Simulation summary

Q: What does PET-OMAD-S+D3(BJ) (machine-learned potential) give for MgO3Si (Pbcn) (-1.2% biaxial strain in the (001) plane)?
A: The volume is 10.4 Å³ per atom.
In the lab, unstrained MgO3Si (Pbcn) shows a volume of 10.76 Å³/atom (298 K, diffraction).

Q: What does PW91 give for chalcopyrite As2MgSi (I-42d)?
A: The shear modulus (Hill average) is 28.41 GPa, the Young's modulus (Hill average) is 73.45 GPa, the elastic constant C11 is 94.49 GPa, the elastic constant C12 is 42.61 GPa and the elastic constant C13 is 48.24 GPa.

Q: What does GGA-PBE give for TaVS5 (Pm)?
A: The density of states within about 0.2 eV of the Fermi level is 0.444 states/eV per atom.

Task: estimate the GGA-PBEsol result for GeN2OSi (Cm) (-1.2% biaxial strain in the (001) plane).
Answer: energy relative to the unstrained cell 3.241 meV/atom and mean in-plane stress, positive in tension -3.313 GPa